DFT results

Within PBEsol+DMFT at 600 K, paramagnetic, MnO2 [Pa-3] (double counting: following, kelvin: 600) is found to have a DMFT band gap in the paramagnetic phase of 3.9 eV, a largest long-lived local moment of the paramagnet along a single axis from dynamical mean-field theory of 4.8 μB and a largest instantaneous local magnetic moment along one axis from DMFT of 4.86 μB. As measured, MnO2 (P42/mnm) has a band gap of 0.26 eV (powder). rhombohedral Sr₂CrRuO₆ [R3̄] was studied in r2SCAN, where its D_calc equals 6.02 g cm⁻³, its energy above the lowest-energy combination of other phases equals -50 meV atom⁻¹ and its E_coh equals 5.47 eV atom⁻¹. Within r²SCANh, Li3CuO2 [Ibam] is found to have a calculated E_g of 2.94 eV. cubic Ba₂NiWO₆ [Fm3̄m] was studied in r²SCAN+U, where its maximum magnetic moment on an individual atom equals 1.73 μB, its saturation magnetisation μ_0M_s equals 0.00 T and its min(E_non-FM) − E_FM equals -12 meV per magnetic atom. When Ba2NiWO6 (Fm-3m) is measured, the ordered moment is 2.3 μB (perovskite, for Ni, neutron diffraction). Within r2SCAN, trigonal PdTiTeO₆ [P312] is found to have a magnetization M of 0.00 μB per atom. monoclinic Fe₂O₂(CO₃) [Cc] was studied in PBE, where its volume per atom equals 11.6 Å³/atom. monoclinic Na₄Si₅N₈ [C2] was studied in derived from the RPA on formation and cohesion (on PBEsol's orbitals), where its formation energy per nitrogen atom in the random phase approximation equals -2.02 eV. Within r2SCAN, monoclinic Ti₂VC₂ [C2/c] is found to have an enthalpy of formation of -0.75 eV atom⁻¹.